GW (G0W0@PBE) gives AlN [F-43m] (+2% biaxial strain in the (001) plane) a calculated minimum direct energy gap of 5.348 eV. Experiment gives AlN (F-43m) a smallest direct gap of 5.93 eV (film, spectroscopic ellipsometry).